DFT results

r2SCAN run on NiAs-type SeTi (P63/mmc) finished: ΔHf = -1.2 eV atom⁻¹; vs measured: SeTi (phase not stated): formation enthalpy = -222 kJ/mol (298.15 K, provisional value, uncertainty 42 kJ/mol, phase homogeneity range uncertain, calorimetry)
HSE06 run on P2S6Sn (R3) finished: average volume per atom = 26 A^3/atom
r2SCAN+D4 run on Bi2CdS4 (C2/m) finished: minimum splitting between the top two valence bands near the VBM = 0.05 eV, lowest hole effective mass in any crystal direction = 0.56 m₀, hole effective mass in the heaviest direction = 3.71 m₀, energy separation between the highest and second-highest valence bands at the VBM k-point = 0.25 eV, largest effective mass of either carrier type along any direction = 3.71 m₀
r2SCAN+rVV10 run on Be2F6LiRb (P1) finished: ΔHf = -3.4 eV atom⁻¹
r2SCAN run on NaGeNbO5 (Cc) finished: energy relative to the most stable decomposition products = -6 meV/atom
r2SCAN run on SrCu2O2 (I41/amd) finished: theoretical density = 5.61 g/cm3, energy relative to the most stable decomposition products = 29 meV/atom, cohesive energy = 4.58 eV atom⁻¹; vs measured: density = 5.51 g/cm³ (single crystal, direct density measurement)
r2SCAN run on CH6B6As (P-3m1) finished: net magnetic moment μ = 0.0 μB/atom
r2SCAN run on As2Ba3O2Zn2 (R-3m) finished: electronic dielectric permittivity εel (r2SCAN meta-GGA) = 8.14
PBEsol run on LiSr2RhH6 (Fm-3m) finished: average volume per atom = 11 A^3/atom
r2SCAN run on PSeY2 (I41/amd) finished: theoretical density = 5.11 g/cm3, energy relative to the most stable decomposition products = 18 meV/atom, cohesive energy = 5.57 eV atom⁻¹, density of states at the Fermi level = 0.32 per eV per atom
PBEsol run on La3MgTa5O18 (P321) finished: net magnetic moment μ = 0.0 μB/atom
r2SCAN+rVV10 run on Hf2In5 (P4/mbm) finished: free-carrier plasma frequency along the direction where it is highest = 4.95 eV, plasma frequency anisotropy (ωp,max − ωp,min) = 2.71 eV
optB86b-vdW run on BiGeTe3 (R3m), no spin finished: theoretical density = 7.18 g/cm3, density of states at the Fermi level = 0.625 per eV per atom
Boltzmann equation in PET-MAD, on a structure that the potential relaxed and DFT didn't run on AlLuO6Te (P312), temperature: 300 finished: average κL at 300 K (MLIP, BTE) = 11.46 W m-1 K-1, lattice thermal conductivity (LTC) along the highest-LTC direction, MLFF-based BTE, 300 K = 11.81 W m-1 K-1, lattice thermal conductivity along the least conductive direction at 300 K (BTE, machine-learned potential) = 10.75 W m-1 K-1, ratio of maximum to minimum directional lattice thermal conductivity at 300 K from the Boltzmann transport equation with a machine learning interatomic potential = 1.10, isotropic average of κl at 300 K in the absence of isotopic disorder (MLFF-based Boltzmann transport calculation) = 11.55 W m-1 K-1, MLIP-BTE average phonon linewidth normalized by frequency at 300 K = 0.9 %
r2SCAN run on Cs2LiTaS4 (Fddd) finished: ΔHf = -1.5 eV atom⁻¹
PBEsol run on Bi2PtTi3Zr3 (P-62m) finished: ΔHf = -0.5 eV atom⁻¹
r2SCAN run on CdK2O4Sn (C2) finished: average volume per atom = 18 A^3/atom
r2SCAN+rVV10 run on delafossite AgLuO2 (R-3m) finished: ΔHf = -2.5 eV atom⁻¹
r2SCAN run on Br4Na2Pt (P4/mmm) finished: Vzz(Br) = 37.71 10²¹ V/m², EFG asymmetry parameter η at Br = 0.06, ⁷⁹Br NQR frequency = 140.8 MHz, quadrupole coupling constant (QCC) of bromine-79 = 281.5 MHz
r2SCAN run on Li7TaO6 (R3) finished: theoretical density = 4.22 g/cm3, energy relative to the most stable decomposition products = 35 meV/atom, cohesive energy = 4.95 eV atom⁻¹
r2SCAN run on Be2MgN2 (P-3m1) finished: average volume per atom = 8 A^3/atom; vs measured: volume = 7.70 Å³/atom (diffraction)
r2SCAN run on AlPt2Zr (P63/mmc) finished: solar absorptance αs (flat surface) = 52 %, plasmonic quality factor −ε1/ε2 at 633 nm = 0.00, reflectance (633 nm) = 37 %, luminous transmittance in daylight (10 nm film) = 34 %, polarization contrast in reflectance at 633 nm = 17 points, median-to-maximum ratio of the plasma frequencies along the three principal axes = 1
PBEsol, from the Fermi surface run on Y5Ge3 (P63/mcm) finished: direction-averaged plasma frequency = 1.66 eV
PBEsol, quasi-harmonic to first order run on AlB2 (P6/mmm) finished: mean linear thermal expansivity at 300 K calculated with the PBEsol functional = 9.7 ppm/K, DFT-PBEsol average linear TEC in the range 300–1000 K = 12.3 ppm/K, PBEsol Grüneisen parameter γ at 300 K = 1.64
r2SCAN+rVV10 run on AlInS4Si (I222) finished: pressure derivative of the average refractive index (dn/dP) = 75.20 10⁻³ per GPa, max. stress optical coefficient (SOC) = 34.9 per TPa, maximum acousto-optic figure of merit M2 for longitudinal waves = 173.72 10⁻¹⁵ s³/kg, largest Brillouin scattering figure of merit n⁷p²/ρv = 2697.1 10⁻⁹ m² s/kg
r2SCAN run on FrO10Pb2Ta3 (Amm2) finished: average volume per atom = 15 A^3/atom
HSE06 run on rhabdophane-type LaO4P finished: calculated direct gap Eg^dir = 7.04 eV; vs measured: LaO4P (P21/c): band gap = 8.7 eV
vdW-DF3-opt2 run on ZrCl (R-3m) finished: theoretical density = 4.73 g/cm3, energy relative to the most stable decomposition products = -29 meV/atom, density of states at the Fermi level = 0.27 per eV per atom
r2SCAN run on MgCd2TeO6 (R3) finished: electron band mass = 0.27 m₀
r2SCAN+rVV10 run on Na2BaP2 (I4/mmm) finished: average volume per atom = 24 A^3/atom
Boltzmann equation in PET-MAD, on a structure that the potential relaxed and DFT didn't run on BiLiO3 (R3c), temperature: 300 finished: average κL at 300 K (MLIP, BTE) = 9.20 W m-1 K-1, lattice thermal conductivity (LTC) along the highest-LTC direction, MLFF-based BTE, 300 K = 10.79 W m-1 K-1, lattice thermal conductivity along the least conductive direction at 300 K (BTE, machine-learned potential) = 8.40 W m-1 K-1, ratio of maximum to minimum directional lattice thermal conductivity at 300 K from the Boltzmann transport equation with a machine learning interatomic potential = 1.29, isotropic average of κl at 300 K in the absence of isotopic disorder (MLFF-based Boltzmann transport calculation) = 9.23 W m-1 K-1, MLIP-BTE average phonon linewidth normalized by frequency at 300 K = 2.0 %
HSE06 run on BiHf2O6Rb (R3) finished: calculated direct gap Eg^dir = 5.15 eV